Compound; Space group; System; Theory; Remark; Result; measured
TiRuO4; Cmmm; -; PBEsol; -; cell volume per atom 10 Å³ per atom; -
zinc-blende InP; F-43m; (110) surface, 12.6 Å film; PBE0@PBE; -; calculated electronic band gap 2.2 eV; bulk InP (zincblende, F-43m): band gap = 1.34 eV (300 K, direct)
trigonal Zn2SSe; P3m1; P_Se (site 3 of 3), 16.7% P; LDA; doubtful; "net spin magnetisation per cell 0.112 μ_B; maximum site-projected spin moment 0.022 μ_B"; -
CsRbPtCl6; F-43m; -; MACE-MPA-0 (machine-learned potential); -; incompressibility 9 GPa; -
rhombohedral Sc4GaN5; R-3m; Va_Ga^0, 40-atom cell, from the pure elements; PBE; -; formation enthalpy 5.5 eV; -
hexagonal close-packed Rh; -; (0001) surface, 15.2 Å film; PBEsol; -; "average nearest-neighbour interatomic distance 2.655 angstrom; z_max − z_min of the slab's atomic positions 12.94 angstrom; separation of the closest pair of atoms 2.645 angstrom"; -
Sb2SeTe2; -; Va_Sb^0 (next to 6 Te) in a sheet, 35-atom cell; WC; doubtful; work function φ 5.5 eV; -
tetragonal NaHF2; I4/mcm; Ca_Na, 1 in 8; PBEsol; -; "lattice parameter a 5.270 angstrom; c 6.181 angstrom; average distance from the impurity site to the 8 nearest atoms 2.364 angstrom; volumetric strain based on volume per atom 8.337 %"; -
rhombohedral Hf4TiC5; R-3m; -; LDA; -; density of states within about 0.4 eV of the Fermi energy 0.160 states/eV per atom; -
AlInO3; R3c; -; PBEsol; -; "lattice parameter a 5.150 angstrom; c 13.34 angstrom; crystallographic density Dx 6.172 g/cm^3; average nearest-neighbour interatomic distance 1.935 angstrom; separation of the closest pair of atoms 1.893 angstrom"; -
orthorhombic BaSrZrTiO6; Pmmm; -; PBEsol; doubtful: the cell and its end members may not have kept one structure; ΔH_mix relative to Ba2ZrTiO6 (P4/mmm) and Sr2ZrTiO6 (P4/mmm) 2.568 meV/atom; -
monoclinic InSb3Se2Te4; Pm; two-dimensional (2D) nanosheet, 2 layers; PBE+D3(BJ); doubtful; IP 4.5 eV; -
triclinic Ga10AlInP10As2; P1; P_i^0, 24-atom cell, from the pure elements; revPBE; doubtful: it includes the strain energy of another functional's geometry; formation enthalpy 2.9 eV; -
rhombohedral AgCl; R-3m; under +2.4% of biaxial strain in the (111) plane; PBE; -; "calculated widest gap in the density of states around EF 0.844 eV; calculated E_LUMO − E_HOMO 0.844 eV"; unstrained AgCl (Fm-3m): band gap = 3.25 eV
δ′-Ti2N; I41/amd; (110) surface, 10.2 Å film; PBEsol; -; N(EF) 0.765 states/eV per atom; -
In2PAs; I-42d; -; PET-OMAD-S (machine-learned potential); -; C44 38.96 GPa; -
cubic Cs4IBr3; Im-3m; -; PBE; -; "directionally averaged hole effective mass (harmonic mean) 1.074 m₀; polycrystalline shear modulus in the Voigt-Reuss-Hill approximation 6.24 GPa; Young's modulus E in the Hill approximation 15.85 GPa; ω_max(Γ) of the simulation cell 73.44 cm^-1; ΔH_mix relative to CsBr (Pm-3m) and CsI (Pm-3m) 10.41 meV/atom; ν (Hill average) 0.270"; -
rock-salt HfN; Fm-3m; (001) surface, 11.3 Å film; AM05; doubtful: it includes the strain energy of another functional's geometry; surface energy γ 1.7 J/m^2; -
MnP-type RhGe; -; -; PBEsol; -; "lattice parameter a 5.668 angstrom; b-axis lattice constant 3.239 angstrom; c 6.457 angstrom; crystallographic density Dx 9.837 g/cm^3; average nearest-neighbour interatomic distance 2.460 angstrom; separation of the closest pair of atoms 2.460 angstrom"; a = 5.7, b = 3.25, c = 6.48 Å (diffraction, on the paper's own axes), density = 9.7 g/cm³ (calculated from X-ray cell)
Cu2SnS3; Cc; -; LDA; doubtful: it includes the strain energy of another functional's geometry; E_f -0.5 eV per atom; formation enthalpy = -263.8 kJ/mol (powder, measured enthalpy of 2CuS + SnS reaction)
trigonal CdZn2O3; P3m1; Va_Zn^0 (site 3 of 4), 36-atom cell; PBEsol; doubtful: the moment doesn't fit the electron count, so bands are partly filled on this k-mesh; calculated E_LUMO − E_HOMO 0.000 eV; -
InGaSeTe; -; two-dimensional (2D) nanosheet; PBEsol; doubtful; IP 4.9 eV; -
monoclinic ScAlN2; C2/m; Ge_N (next to 4 Al and 2 Sc), 1 in 16; PBE; doubtful; "net spin magnetisation per cell 0.332 μ_B; maximum site-projected spin moment 0.177 μ_B"; -
Mg2Pr; Fd-3m; -; PBE; -; maximum site-projected spin moment 2.380 μ_B; ordered moment = 2 μB (for Pr, neutron powder diffraction)
CdZn2S3; P3m1; -; PBEsol; -; "calculated widest gap in the density of states around EF 1.386 eV; calculated E_LUMO − E_HOMO 1.386 eV"; -
2H-ZnS; -; (11-20) surface, 3.8 Å film; vdW-DF2; -; surface energy γ 0.4 J/m^2; -
TaNbRu2; P4/mmm; -; MACE-MPA-0 (machine-learned potential); without LO-TO splitting; highest optical phonon frequency at Γ 183 cm^-1; -
Mg8TeS3Se4; R-3m; -; PET-OMAD-S (machine-learned potential); -; elastic Debye temperature θD 403.0 K; -
rock-salt HfC; -; (110) surface, 19.4 Å film; LDA; -; "average nearest-neighbour interatomic distance 2.246 angstrom; z_max − z_min of the slab's atomic positions 17.68 angstrom; separation of the closest pair of atoms 2.152 angstrom"; -
monoclinic Sn5Ge7; C2; Ge_Sn^0 (site 2 of 3), 24-atom cell; rev-vdW-DF2; -; calculated E_LUMO − E_HOMO 0.000 eV; -
Au; -; (111)-cut slab, about 9 Å thick, with Mo for the outermost Au; PBE; -; work function φ 5.1 eV; -
GaSe; -; Si substituting for Ga in a sheet, 1 in 18; PBEsol; doubtful; work function φ 3.8 eV; -